Computed values

1. GeSc2Te4, Sb replacing Ge (SbGe) in a sheet, 1 out of 4: r2SCAN largest on-site spin moment 0.230 μ_B
2. calcite lutetium orthoborate, Cl replacing O (ClO), 5.56% Cl-doped: revPBE (remark: doubtful: the cell's symmetry or starting geometry may have kept it from a lower structure) largest on-site spin moment 0.326 μ_B
3. TiVO4 (I-4m2), (100) surface, 5.7 Å film: r2SCAN largest on-site spin moment 0.792 μ_B
4. orthorhombic trisodium antimonide (Cmcm), neutral Sb vacancy (VSb), (11-20)-oriented, in-plane biaxial strain of -1.2%, supercell size 32 atoms: PBE0 largest on-site spin moment 0.015 μ_B
5. LaCr2BO6 (R32): MS2 largest on-site spin moment 2.642 μ_B
6. O3-sodium chromium oxide (R-3m): PBEsol (remark: not the ground state) largest on-site spin moment 2.827 μ_B
7. orthorhombic FeAlF5 (Immm), (100) slab, film thickness 9.0 Å: PBE largest on-site spin moment 3.350 μ_B
8. rhombohedral Mg7Ge7CN13 (R3): r2SCAN largest on-site spin moment 0.273 μ_B
9. tetragonal KMnBi (P4/nmm): optB88-vdW largest on-site spin moment 4.099 μ_B [experiment: ordered moment 4.5 μB (for Mn, give or take 0.1, at 8.5 K, by neutron diffraction, on a powder)]
10. orthorhombic CdZnSnO4 (Pmc21), N replacing O (NO) (site 1 of 4), 12.5% N-doped: PBEsol largest on-site spin moment 0.714 μ_B
11. L12 Ni3Fe (Pm-3m), (111) surface, 6.0 Å film: PBEsol largest on-site spin moment 2.908 μ_B
12. monoclinic SiGe2N4 (P21/m), neutral Ge vacancy (VGe) (site 1 of 2), calculated in a cell of 28 atoms: PBE largest on-site spin moment 0.962 μ_B
13. Mo4GaS8 (F-43m), (001) surface, 4.8 Å film: r2SCAN+D3(BJ)-ATM largest on-site spin moment 0.171 μ_B
14. orthorhombic HfSnSiGeO8 (Imm2), Bi replacing Sn (BiSn), 1 out of 4: r2SCAN largest on-site spin moment 0.151 μ_B
15. orthorhombic chromium thiobromide (Pmmn): rVV10 largest on-site spin moment 2.693 μ_B [experiment: ordered moment 3.09 μB (orthorhombic FeOCl-type, for Cr, 1.8 K, neutron powder diffraction)]
16. β-titanous chloride, neutral native Cl interstitial (Cl_i), calculated in a cell of 24 atoms: r2SCAN+rVV10 largest on-site spin moment 0.522 μ_B